When Mg5ZnO6 [C2/m] is calculated with DFT (r2SCAN), the volume is 9.3 Å³ per atom.

We ran r2SCAN+rVV10 on CdP2 [Pna2_1] and found that its volume is 23.1 Å³ per atom. As measured, it has a volume of 23.07 Å³/atom (diffraction).

We ran r2SCAN+rVV10 on Cs2NiAs2 [Cmcm] and found that its volume is 31.2 Å³ per atom.

When TmFe2B2 [I4/mmm] is calculated with DFT (r2SCAN), the volume is 11.2 Å³ per atom.

We ran DFT (r2SCAN) on DyRu2P2 [I4/mmm] and found that its volume is 15.5 Å³ per atom.

When Ge2TeS [R3m] is calculated with r2SCAN+rVV10, the volume is 23.8 Å³ per atom.

When Cd3Te2S [Cc] is calculated with r2SCAN+rVV10, the volume is 31.1 Å³ per atom.

We ran DFT (r2SCAN) on YTh3As4 [Pm-3m] and found that its volume is 26.7 Å³ per atom.